Calculated properties

quartz (SiO2) (space group P3121, No. 152) / PBE0 / calculated minimum direct band gap: 8.630 eV; vs observed: SiO2 (P42/mnm): optical gap = 8.75 eV (single crystal, 290 K, optical absorption threshold)